β-GaS (P63/mmc) by HSE06+D3 => calculated bandgap energy 2.55 eV [expt.: band gap = 2.53 eV (beta polytype, hexagonal, 300 K, photomodulated reflectance)]
La₂MgO₆Si (#148) by RS-DDH => calculated bandgap energy 6.03 eV
SnO (Pmn21), +6.75% shear strain between [100] and [001] by LDA => calculated bandgap energy 1.34 eV [expt.: unstrained SnO (P4/nmm): band gap = 0.7 eV]
Ca₄LiNb₂O₁₂Ta (#139) by PBEsol => calculated bandgap energy 2.35 eV
C₇H₅BrO₂ (#4) by HSE06+D3(BJ) => calculated bandgap energy 3.08 eV
B₃N₂P (#42) by vdW-DF => calculated bandgap energy 0.64 eV
Ni₃Pt₂Rh (#156) by HSE06 => calculated bandgap energy 0.00 eV
Ag₂InLa₄Rh (#166), ε_biax = +3% in the (0001) plane by r²SCAN => calculated bandgap energy 0.00 eV
CS14 (R-3m), at 1.5 GPa by HSE06+D3(BJ) => calculated bandgap energy 3.32 eV
CoO₂Rh₂Se₂ (#74) by HSE06 => calculated bandgap energy 0.00 eV
Ga₂SeSi (#43) by vdW-DF-cx => calculated bandgap energy 0.91 eV
MnOZr₃ (#63) by LDA => calculated bandgap energy 0.00 eV